| crystal | space group | case | theory | remark | result | experiment |
|---|---|---|---|---|---|---|
| WTa<sub>3</sub>S<sub>8</sub> | - | nanosheet | PBEsol | doubtful | mean density of states in a window of roughly ±0.4 eV centred on E<sub>F</sub> 0.505 states/eV per atom | - |
| TaSiC2 | - | (11-20) film, about 10 Å thick (on the ordered crystal's own axes) | PBEsol | - | lattice parameter along the a axis 5.522 Å; unit-cell edge length b 5.818 Å; average nearest-neighbour interatomic distance 1.905 Å; z<sub>max</sub> − z<sub>min</sub> of the atomic positions 8.164 Å | - |
| A15 Nb3Ga | Pm-3n | - | r2SCAN | - | lattice parameter along the a axis 5.160 Å | a = 5.171 Å (experimental column of Table I) |
| manganese monosulfide | I-4m2 | neutral native sulfur interstitial, 32-atom cell, Mn-rich | LDA | doubtful: it includes the strain energy of another functional's geometry | formation energy 2.11 eV | - |